With r2SCAN+D4, we obtain for C3HSe (Cmcm) a formation energy of 0.29 eV/atom.
With r2SCAN, of the electrons alone, at long wavelengths, we obtain for Ba(BH4)Br (R3m) a birefringence of 0.023 and a refractive index of 1.746.
With r²SCAN, we obtain for CsAgI2 (Cmc21) a magnetic moment of 0.00 μB/atom.
With linear response in r2SCAN, we obtain for Th2Tl (I4/mcm) an electron-phonon coupling λ in r2SCAN of 0.45.
Calculations on Pb3SnPo4 (Pm-3m) with r²SCAN yield a shear modulus of 25 GPa and a Young's modulus of 61 GPa.
With LDA, we obtain for Be (beryllium) (Im-3m) a depth of absorption at 30.4 nm by TDDFT of 456.4 nm, a depth of absorption at 58.4 nm by TDDFT of 22.2 nm, a reflectance at 30.4 nm by TDDFT of 0.37 % and a reflectance at 58.4 nm by TDDFT of 12.0 %.
With r²SCAN, we obtain for AgRhS2 (R3m) a density of 6.29 g/cm³, an energy above competing phases of 38 meV/atom and a cohesive energy of 3.98 eV/atom.
With r²SCAN, we obtain for MgCrO4 (magnesium chromate) (Cmcm) a volume of 12.1 Å³/atom. Experimentally, it has a volume of 11.78 Å³/atom (diffraction).
With a learned potential, on a structure that the potential relaxed and DFT didn't, we obtain for Li4TeBr2 (R-3m) a volume by a learned potential, on a structure that it relaxed and DFT didn't of 23.42 Å³ per atom, a formation energy by a learned potential, on a structure that it relaxed and DFT didn't of -1.509 eV per atom and an energy above rivals by a learned potential, on a structure that it relaxed and DFT didn't of 37 meV per atom.
With a calculation of effective masses (r2SCAN on HSE06's structure, without spin-orbit coupling), we obtain for Ba2CdWO6 (C2/m) a mean hole mass in r2SCAN of 0.98 mₑ, a density-of-states mass of the electrons of 3.16 mₑ, an electron mass in the lightest direction of 1.85 mₑ, an electron mass in the heaviest direction of 2.17 mₑ, an electrons' distance to the next band at their edge of 0.55 eV and a density-of-states mass of the holes of 7.16 mₑ.
With HSE06, we obtain for Ca13Mg8Te7O42 (R3) a calculated band gap with spin-orbit coupling of 5.01 eV.
With HSE06, we obtain for Cs3AgAuI5 (Pnma) a calculated least direct gap of 3.38 eV and a calculated band gap with spin-orbit coupling of 3.20 eV.
With PBEsol, for the best-conducting or the mean polarisation, we obtain for Li7Hg (Pm-3) (wavelength: 555, thickness: 10) an energy of the lowest plasmon for the best-conducting or the mean polarisation of 6.80 eV.
Calculations on RbTlBi2S4 (P2/m) with r²SCAN yield a greatest mass of either carrier in any direction of 0.55 mₑ.
Calculations on SrCaSi2P4 (I-4) with DD-r2SCANH with spin-orbit coupling yield a calculated band gap of 2.17 eV.
Calculations on Sr4MgRe2O12 (R-3m) with r²SCAN yield a formation energy of -2.66 eV/atom.
With r2SCAN+rVV10, we obtain for NaCl-type barium polonide a formation energy of -1.86 eV/atom.
Calculations on NiSi2P3 (Imm2) with PBEsol yield a mean linear thermal expansion at 300 K in the full quasi-harmonic approximation by PBEsol of 3.2 10⁻⁶/K and a share of the other modes' expansion at 300 K that stiffening modes cancel, by PBEsol of 42 %.
With HSE06, we obtain for Hf7O10F8 (Pc) a formation energy of -3.73 eV/atom.
Calculations on ZnAl2Se4 (zinc aluminum selenide) (Pmm2) with r²SCAN yield a formation energy of -0.94 eV/atom.
With r2SCAN, for the best-conducting or the mean polarisation, we obtain for Li2PdPt (P-6m2) an energy of the lowest plasmon for the best-conducting or the mean polarisation of 8.23 eV.
With DD-r2SCANH with spin-orbit coupling, we obtain for Cs4MoO5 (C2) a calculated band gap of 5.91 eV.
With r²SCAN, we obtain for Li3TlP (P-3m1) a formation energy of -0.53 eV/atom.
With r²SCAN, we obtain for Tc2AlSi2 (I4/mmm) a largest atomic moment of 0.07 μB, a magnetisation of 0.04 T and a size of the spin polarisation at Fermi level of 11 %.
Calculations on LiYPd (P-62m) with r²SCAN yield a volume of 20.1 Å³/atom.
Calculations on K2PtCl6-type thallium zirconium chloride with r²SCAN yield an electronic permittivity of 3.66, a lowest optical vibration of -37 cm⁻¹, a highest vibration at Γ, with the longitudinal shift of 343 cm⁻¹, a largest principal refractive index of 1.91 and a largest principal Born charge of Zr of 4.39 e.
Calculations on CaZnPCl (P63mc) (temperature: 300) with PET-MAD, anharmonic (SCPH), on a structure that the potential relaxed and DFT didn't yield a lowest static frequency in the superlattice at 300 K by SCPH in a learned potential of 29 cm⁻¹, a static frequency of the softest mode that doubles the cell at 300 K by SCPH in a learned potential of 29 cm⁻¹, an anharmonicity σ at 300 K by SCPH in a learned potential of 0.24, a vibrational free energy at 300 K by SCPH in a learned potential of -13.3 meV per atom and a temperature from which it is stable by SCPH in a learned potential of 0.0 K.
With r2SCAN+rVV10, we obtain for BaPbS2 (Pm) a density of 5.64 g/cm³, an energy above competing phases of 6 meV/atom and a cohesive energy of 4.42 eV/atom.
Calculations on AsPO4 (Cc) with r²SCAN yield a volume of 13.1 Å³/atom. When AsPO4 (Pnma) is measured, the volume is 12.71 Å³/atom (diffraction).
Calculations on SrNi2Ge2 (I4/mmm) with r²SCAN yield a formation energy of -0.52 eV/atom.
Calculations on Hf2TiSiO8 (I-4m2) with r2SCAN+rVV10 yield a volume of 11.4 Å³/atom.
Calculations on KBrO3 (potassium bromate) (R3m) with DD-r2SCANH with spin-orbit coupling yield a calculated band gap of 7.04 eV.